AgBr2 (space group P-1, triclinic) by hybrid DFT (HSE06) => calculated minimum direct band gap 0.43 eV
PbBi2S4 (space group Pnma, orthorhombic) by HSEsol => calculated minimum direct band gap 1.56 eV, calculated density 7.32 g/cm³, E_hull (compound itself excluded from the hull) 2 meV per atom; vs expt.: density 7.136 g/cm³ (galenobismutite, polycrystal)
cubic ScF3 by hybrid DFT (HSE06) => calculated minimum direct band gap 9.32 eV
LiBaSb (space group P63/mmc, hexagonal) by hybrid DFT (HSE06) => calculated minimum direct band gap 1.46 eV, calculated density 4.63 g/cm³, E_hull (compound itself excluded from the hull) -65 meV per atom
ReAlGe (space group I4mm) by hybrid DFT (HSE06) => calculated minimum direct band gap 1.12 eV
Zn3In2Te6 (space group R3) by hybrid DFT (HSE06) => calculated minimum direct band gap 1.57 eV
Gd2Mo3O12 (space group C2/c, monoclinic) by r2SCAN+U => calculated minimum direct band gap 3.65 eV
Ca5PN5 (space group Pbcm) by hybrid DFT (HSE06) => calculated minimum direct band gap 2.94 eV
ScInS3 (space group I41/amd, tetragonal) by hybrid DFT (HSE06) => calculated minimum direct band gap 2.43 eV, calculated band gap with SOC 2.40 eV
calcite-type FeBO3 by r2SCAN+U => calculated minimum direct band gap 2.63 eV
chalcopyrite CaGeN2 by hybrid DFT (HSE06) => calculated minimum direct band gap 4.03 eV
ZnSc2Se4 (space group Fd-3m, cubic) by hybrid DFT (HSE06) => calculated minimum direct band gap 1.01 eV, calculated band gap with SOC 0.85 eV; vs expt.: band gap 1.35 eV (powder, diffuse reflectance)
BaB4S7 (space group Pmn21, orthorhombic) by r2SCAN+rVV10 => calculated minimum direct band gap 3.06 eV
SrAl4O7 (space group Pnma, orthorhombic) by hybrid DFT (HSE06) => calculated minimum direct band gap 5.79 eV, calculated band gap with SOC 5.75 eV; vs expt.: SrAl4O7 (C2/c): optical gap 5.11 eV (powder, doped with 15% Dy3+, combustion synthesis, UV absorption)
CuMg2AlSe4 (space group Pmn21) by hybrid DFT (HSE06) => calculated minimum direct band gap 2.79 eV
SrGa2Te4 (space group Cccm) by r2SCAN+rVV10 => calculated minimum direct band gap 0.80 eV; vs expt.: SrGa2Te4 (I4/mcm): band gap 0.93 eV (powder, 295 K, diffuse reflectance)
MgGeTeO6 (space group P42nm) by DFT (r2SCAN) => calculated minimum direct band gap 1.96 eV
Cu2ZnSnTe3Se (space group P1, triclinic) by hybrid DFT (HSE06) => calculated minimum direct band gap 0.70 eV
In3Al5O12 (space group Ia-3d, cubic) by HSE06+D3 => calculated minimum direct band gap 4.53 eV, calculated band gap with SOC 4.46 eV, calculated density 5.52 g/cm³, E_hull (compound itself excluded from the hull) 64 meV per atom
Bi2GeS4 (space group R-3m, rhombohedral) by HSE06+D3 => calculated minimum direct band gap 1.04 eV, calculated density 6.35 g/cm³, E_hull (compound itself excluded from the hull) 75 meV per atom
ZnInAsTe (space group R3m) by hybrid DFT (HSE06) => calculated minimum direct band gap 1.02 eV, calculated band gap with SOC 0.81 eV
Mg2Sn2As3P (space group C2) by r2SCAN+rVV10 => calculated minimum direct band gap 1.18 eV
InAs by HSEsol => calculated minimum direct band gap 0.42 eV, calculated band gap with SOC 0.29 eV, calculated density 5.70 g/cm³, E_hull (compound itself excluded from the hull) -267 meV per atom; vs expt.: band gap 0.36 eV (cubic, 300 K), band gap 0.35 eV (zincblende, 300 K), density 5.67 g/cm³
BeCdSn2As4 (space group I-4, tetragonal) by hybrid DFT (HSE06) => calculated minimum direct band gap 0.79 eV, calculated band gap with SOC 0.67 eV